Computed values

| compound | theory | shear modulus of elasticity [GPa] | Young's modulus E [GPa] | Poisson ratio | mass density [g/cc] | B [GPa] | elastic anisotropy (universal index) | expt. |
|---|---|---|---|---|---|---|---|---|
| berthierite (FeSb₂S₄) | r²SCAN | 21.6 | 53.2 | 0.23 | 4.54 | 29.5 | 0.85 | density 4.64 g/cm³ (berthierite), bulk modulus 37.2 GPa (single crystal, 295 K, single-crystal X-ray diffraction to 8 GPa) |